First-principles data

LiAg3Se2 [P21] / r2SCAN+rVV10 / volume: 18.8 A^3/atom
lanthanum oxide [P63mc, hexagonal] / r2SCAN+rVV10 / volume: 16.3 A^3/atom [measured: La2O3 (Ia-3): volume 18.62 Å³/atom (diffraction)]
HfO6Po2 [P42/mnm, tetragonal] / r2SCAN meta-GGA / volume: 14.5 A^3/atom
Al14V [P42/mnm, tetragonal] / r2SCAN meta-GGA / volume: 15.8 A^3/atom
Al2BaPd3 [P6/mmm, hexagonal] / r2SCAN meta-GGA / volume: 19.3 A^3/atom
IrMgO12Pt2Ru2 [Cmmm, orthorhombic] / r2SCAN meta-GGA / volume: 10.6 A^3/atom
Al3La12N6Y [P4/mmm, tetragonal] / r2SCAN meta-GGA / volume: 24.2 A^3/atom
CScV [C2/m, monoclinic] / r2SCAN meta-GGA / volume: 13.7 A^3/atom